DFT (PBE) gives BaMnSbBi [I4/mmm, #139] (remark: without LO-TO splitting) an ω$_{max}$(Γ) of 189 1/cm.
Experiment gives NaNO3 (R-3c) a highest zone-centre phonon of 1384 cm⁻¹ (powder, film, micro-Raman). PBE+D3 predicts that nitratine (sodium nitrate) [R$\bar{3}$c, #167] (biaxially strained by -1% in the (0001) plane) (remark: without LO-TO splitting) has an ω$_{max}$(Γ) of 1349 1/cm.
MEAM (force field) predicts that MnCo2 [P-3m1] (at 7.5 GPa) (remark: without LO-TO splitting) has an ω$_{max}$(Γ) of 258 1/cm.
As measured, TiO2 (rutile, P42/mnm) has a highest zone-centre phonon of 826 cm⁻¹ (single crystal, B2g mode). DFT (PBE) predicts that fluorite titania [Fm$\bar{3}$m, #225] (remark: without LO-TO splitting) has an ω$_{max}$(Γ) of 563 1/cm.